Simulation summary

Crystal; Symmetry; Case; Method; Remark; Result; observed
BaSrTi₂O₆ (BST50); No. 6; (100) in-plane biaxial strain of +1.6%; PET-OMAD-S (machine-learned potential); -; volume 12 Å³/atom; -
Zn2PbGeO6; R3; -; SevenNet-l3i5 (machine-learned potential); without LO-TO splitting; top optical phonon 591 cm-1; -
monoclinic GaAlO₃; No. 12; (001) in-plane biaxial strain of -0.75%; GGA-PBEsol; doubtful; strain normal to the (001) plane 0.464 %; -
La₂GaAlO₆; No. 12; +1% biaxial strain parallel to (001), zero out-of-plane strain; SevenNet-0 (machine-learned potential); -; "energy relative to the unstrained cell 2.740 meV/atom; mean in-plane stress, positive in tension 3.687 GPa"; -
MnFe₂Ni₉; No. 65; -; DFT-LDA; -; calculated band gap 0.0 eV; -
BaNaP₆; No. 8; [001]–[010] shear strain: +3.38%; r2SCAN+D3(BJ); -; density of states within about 0.2 eV of the Fermi level 0.184 states/eV per atom; -
wurtzite beryllium telluride; -; -; GGA-PBE; -; energy relative to the zinc blende structure 5.27 meV/atom; -
Zn₂SSe; No. 115; (110) in-plane biaxial strain of +1.5%; WC; -; calculated smallest direct gap 1.199 eV; -
Ba₂SrTi₃O₉; No. 6; (001) in-plane biaxial strain of -2.4%; MACE-MPA-0+D3(BJ) (machine-learned potential); -; "energy relative to the unstrained cell 10.71 meV/atom; mean in-plane stress, positive in tension -5.986 GPa"; -
NaP₂BiSe₆; No. 4; (001) in-plane biaxial strain of +1%; revPBE+D3(BJ); -; calculated smallest direct gap 1.828 eV; -
CdI2-type iron(II) bromide; No. 164; -; DFT-LDA; -; "density of states within about 0.2 eV of the Fermi level 1.010 states/eV per atom; mean Fermi velocity 1.094 10⁵ m/s; spin polarisation near the Fermi level -100 %; largest spin moment on one atom 3.336 μB"; ordered moment = 4.4 μB (CdI2-type, for Fe)
elpasolite Cs2LiYCl6; Fm-3m; -; GGA-PBE; -; "lattice constant a 10.62 Å; density 3.187 g/cm³; mean distance to the nearest neighbour 2.870 Å"; a = 10.486 Å (diffraction), density = 3.31 g/cm³
Mg₈Pt₃Ni₃Si₂; No. 155; -; GGA-PBE; -; largest spin moment on one atom 0.000 μB; -
Ru₃AuAlB₇; No. 6; -; PET-MAD-S 1.6 (machine-learned potential); -; lowest optical phonon at the zone centre (negative if imaginary) 54.17 cm⁻¹; -
δ-WN; P-6m2; -; GGA-PBEsol; doubtful: the k-mesh, or the interpolation on it, may be too coarse; density of states within about 0.2 eV of the Fermi level 0.496 states/eV per atom; -
CdZnO2; P3m1; +1.5% biaxial strain in the (10-10) plane, other dimensions held; SevenNet-l3i5 (machine-learned potential); -; "energy relative to the unstrained cell 5.059 meV/atom; mean in-plane stress, positive in tension 3.585 GPa"; -
SnWO₅; No. 107; -; GGA-PBEsol; -; lowest optical phonon at the zone centre (negative if imaginary) -156.6 cm⁻¹; -
NiAgPt₂; No. 166; -; MACE-MPA-0 (machine-learned potential); -; lowest optical phonon at the zone centre (negative if imaginary) 51.10 cm⁻¹; -
Y2ScInN4; P2/m; -; DFT-LDA; -; hole mass (harmonic mean over directions) 0.386 m_e; -
columbite-type tin dioxide; -; -; r²SCAN; -; volume 12 Å³/atom; SnO2 (P42/mnm): volume = 11.92 Å³/atom (diffraction)
MgMnSe₂; No. 115; -; AM05+U; -; net moment 0.0 μB/atom; -
K₂TeBrF₆; No. 225; under 1 GPa; r²SCAN; -; density of states within about 0.2 eV of the Fermi level 0.357 states/eV per atom; -
LiBi; No. 123; -; r²SCAN; -; lowest optical phonon at the zone centre (negative if imaginary) 162.2 cm⁻¹; -
breithauptite (NiSb); P63/mmc; -; LAK; -; volume 18 Å³/atom; volume = 17.28 Å³/atom (diffraction)